{"formula": "Au1 Pd4 Sn1", "sg": "C2/m, No. 12", "case": "+1.5% [001] uniaxial strain, lateral dimensions fixed", "xc": "DFT-PBEsol", "mean density of states in a window of roughly ±0.2 eV centred on EF [states/eV per atom]": 0.424, "energy difference ΔE with respect to the unstrained lattice [meV/atom]": 2.534, "longitudinal stress in uniaxial tension (+) or compression (−) [GPa]": 3.295}
{"formula": "D03 Fe3Ge", "expt.": "saturation moment per atom = 1.323 μB (saturation magnetisation)", "xc": "DFT (LDA)", "total magnetic moment per atom [Bohr magnetons per atom]": 1.28}
{"formula": "Cu1 Hf1", "sg": "Pmma, No. 51", "xc": "PET-OMAD-S (machine-learned potential)", "remark": "doubtful", "K0 [GPa]": 126}
{"formula": "Ag1 Hf1 Zr1", "sg": "P4/nmm, No. 129", "xc": "HISS+SOC", "computed band gap [eV]": 0.00}
{"formula": "Li2 Na2 O4 Zr1", "sg": "C2/m, No. 12", "xc": "DFT-r2SCAN", "computed minimum direct band gap [eV]": 4.089}
{"formula": "ordered Ba0.5Sr0.5SO3", "sg": "R-3, No. 148", "case": "in the unit cell of BaSrSe2O6", "xc": "HISS", "computed band gap [eV]": 6.33}
{"formula": "Br2 S2 Zr1", "sg": "C2/m, No. 12", "case": "-1% isotropic strain within the (001) plane", "xc": "HSE06+D3", "computed band gap [eV]": 2.41}
{"formula": "Ti3Mo3Ge2Si", "sg": "P-62m", "xc": "DFT (LDA)", "formation enthalpy [eV per atom]": -0.55}
{"formula": "C2 Rh1 Y1", "sg": "Amm2, No. 38", "case": "-2% uniaxial strain parallel to [010]", "xc": "DFT-r2SCAN", "mean density of states in a window of roughly ±0.2 eV centred on EF [states/eV per atom]": 0.178, "energy difference ΔE with respect to the unstrained lattice [meV/atom]": 3.619, "longitudinal stress in uniaxial tension (+) or compression (−) [GPa]": -4.325}
{"formula": "I1 Na1 O6 Sr2", "sg": "R-3, No. 148", "xc": "DFT-PBEsol", "formation enthalpy [eV per atom]": -1.95}
{"formula": "In2Si2O7", "sg": "C2/m", "case": "-2.4% uniaxial strain along [010]", "xc": "G0W0+BSE", "BSE refractive index at 589 nm": 1.843}
{"formula": "Ba1 Pd1 Zn2", "sg": "R-3m, No. 166", "case": "in the unit cell of BaCuZn2", "xc": "PET-OMAD-S (machine-learned potential)", "lowest zone-center optical phonon frequency (negative if imaginary) [cm-1]": 55.54}